Experiment gives Bi2Te3 (R-3m) a volume of 33.87 Å³/atom (diffraction).
Task: estimate the PBE+D3(BJ) result for rhombohedral dibismuth tritelluride (Bi$_2$Te$_3$) (space group R$\bar{3}$m, No. 166).
Answer: volume per atom 33.6 A^3/atom

Q: What does PBEsol give for orthorhombic Ti$_2$ZrNbSi$_4$ (space group Pmmm, No. 47) (+2.4% uniaxial strain along [001])?
A: The volume per atom is 15.4 A^3/atom.

Task: estimate the PET-OMat-S (machine-learned potential) result for trigonal Cu$_5$Mo$_2$Ti$_3$ (space group P3m1, No. 156).
Answer: volume per atom 14.3 A^3/atom

In experiments on unstrained NaO4I (I41/a), the volume is 14.18 Å³/atom (diffraction).
Q: What does LDA give for tetragonal NaO$_4$I (space group I4$_1$/a, No. 88) (+2.4% uniaxial strain along [110])?
A: The volume per atom is 12.9 A^3/atom.

Q: What does rSCAN give for rhombohedral Al$_4$AgPtRu$_2$ (space group R$\bar{3}$m, No. 166)?
A: The volume per atom is 14.0 A^3/atom.

Q: What does PBEsol give for rhombohedral ordered Ga$_{0.5}$Al$_{1.5}$O$_3$ (space group R3, No. 146) (+0.75% biaxial strain in the (11-20) plane)?
A: The volume per atom is 8.9 A^3/atom.

Q: What does SevenNet-l3i5 (machine-learned potential) give for tetragonal GaNi$_6$Si (space group P4/mmm, No. 123) (+1% uniaxial strain along [110])?
A: The volume per atom is 11.1 A^3/atom.

When WSe2 (P63/mmc) is measured, the volume is 20.15 Å³/atom (diffraction).
Q: What does optB88-vdW give for 2H-WSe2 (space group P63/mmc)?
A: The volume per atom is 21.4 A^3/atom.

Experiment gives InGaO3 (P63/mmc) a volume of 11.42 Å³/atom (diffraction).
Task: estimate the RPBE result for rhombohedral InGaO$_3$ (space group R3m, No. 160) (remark: doubtful: it relaxed to a cell whose proportions differ from the given one's by over 8%).
Answer: volume per atom 13.7 A^3/atom

Task: estimate the revTPSS result for CuAu-ordered Ga$_{0.5}$Al$_{0.5}$N (space group P$\bar{4}$m2, No. 115) (+3% uniaxial strain along [001]).
Answer: volume per atom 11.1 A^3/atom

Task: estimate the PBEsol result for trigonal TaGaCGe (space group P3m1, No. 156) (at 1.5 GPa).
Answer: volume per atom 15.6 A^3/atom

As measured, Fe4PrP12 (Im-3) has a volume of 14.03 Å³/atom (diffraction).
Task: estimate the PBE result for cubic Fe$_4$PrP$_{12}$ (space group Im$\bar{3}$, No. 204).
Answer: volume per atom 14.0 A^3/atom

When HgAgAsS3 (Cc) is measured, the volume is 21.86 Å³/atom (diffraction).
Q: What does PBEsol give for laffittite (HgAgAsS$_3$)?
A: The volume per atom is 21.5 A^3/atom.

Task: estimate the PET-OMAD-S (machine-learned potential) result for NbP (space group P63/mmc) (started as NiAs type).
Answer: volume per atom 15.6 A^3/atom

Q: What does PBEsol give for MoSiC2 (space group P63mc)?
A: The volume per atom is 11.5 A^3/atom.

Q: What does PBE give for orthorhombic MoTaV$_2$O$_8$ (space group Cmmm, No. 65)?
A: The volume per atom is 11.0 A^3/atom.

Q: What does r2SCAN+D3(BJ)-ATM give for filled skutterudite Ru$_4$LaP$_{12}$?
A: The volume per atom is 15.4 A^3/atom.

Q: What does LDA give for PtOS (space group P3m1)?
A: The volume per atom is 13.3 A^3/atom.

Task: estimate the PET-OMAD-S+D3(BJ) (machine-learned potential) result for CaZnC2O6 (space group R-3).
Answer: volume per atom 10.5 A^3/atom

Task: estimate the PET-OMat-S (machine-learned potential) result for orthorhombic GeSiCSn (space group Pmm2, No. 25).
Answer: volume per atom 18.8 A^3/atom

Task: estimate the PET-OMat-S (machine-learned potential) result for rhombohedral HfCdZnGeO$_6$ (space group R3, No. 146) (+0.75% biaxial strain in the (0001) plane).
Answer: volume per atom 11.5 A^3/atom

Task: estimate the PBE result for Dy4NiCd (space group F-43m).
Answer: volume per atom 25.4 A^3/atom

Q: What does r2SCAN give for orthorhombic Zr$_2$PbCaO$_6$ (space group Pmm2, No. 25)?
A: The volume per atom is 14.4 A^3/atom.

Q: What does r2SCAN give for wurtzite MgSe (space group P63mc)?
A: The volume per atom is 26.2 A^3/atom.

Task: estimate the LDA result for CuAu-ordered GaAlAs2 (space group P-4m2).
Answer: volume per atom 22.2 A^3/atom

Task: estimate the PBE result for tetragonal AlNdSi (space group I4$_1$md, No. 109).
Answer: volume per atom 22.0 A^3/atom

Experiment gives unstrained CrMnO4 (Cmcm) a volume of 12.84 Å³/atom (298 K, diffraction).
Q: What does PBE give for CrMnO4 (space group Cmmm) (+1.6% uniaxial strain along [001])?
A: The volume per atom is 9.6 A^3/atom.

Task: estimate the r2SCAN result for Cd4P6ICl (space group C2) (-0.8% biaxial strain in the (010) plane).
Answer: volume per atom 23.3 A^3/atom

Q: What does PBE give for tetragonal Ta$_2$CN (space group P4/mmm, No. 123)?
A: The volume per atom is 10.8 A^3/atom.

Q: What does SevenNet-l3i5 (machine-learned potential) give for orthorhombic Ti$_2$VSi$_6$ (space group Fmmm, No. 69)?
A: The volume per atom is 13.7 A^3/atom.

Task: estimate the RPBE result for rhombohedral Al$_2$InScO$_6$ (space group R3, No. 146) (-1% biaxial strain in the (11-20) plane).
Answer: volume per atom 10.3 A^3/atom

Q: What does AM05 give for hexagonal Na$_6$CSe (space group P$\bar{6}$m2, No. 187)?
A: The volume per atom is 22.9 A^3/atom.